{"compound": "NpPdAuGe2", "space_group": "I-4m2", "method": "GGA-PBE", "highest magnetic moment on any atom [μ_B]": 3.81, "μ_0M [T]": 0.00, "absolute spin polarisation at the Fermi level [%]": 0.0, "FM stabilisation energy against the most favourable competing order [meV per magnetic atom]": -14}
{"compound": "GdNi2B2C", "space_group": "I4/mmm", "method": "r²SCAN", "highest magnetic moment on any atom [μ_B]": 6.93, "μ_0M [T]": 1.30, "absolute spin polarisation at the Fermi level [%]": 6, "FM stabilisation energy against the most favourable competing order [meV per magnetic atom]": 0.0, "experimental value": "saturation moment per atom 1.2 μB (single crystal, in a saturating field, 1.5 K, extraction magnetometry)"}
{"compound": "NiMn4Fe3O8", "space_group": "R-3", "method": "PBE+U", "highest magnetic moment on any atom [μ_B]": 4.27, "μ_0M [T]": 0.00, "FM stabilisation energy against the most favourable competing order [meV per magnetic atom]": -57}
{"compound": "Fe2Os(CN)6", "space_group": "P-31m", "method": "r²SCAN", "highest magnetic moment on any atom [μ_B]": 3.39, "μ_0M [T]": 0.00, "FM stabilisation energy against the most favourable competing order [meV per magnetic atom]": -5}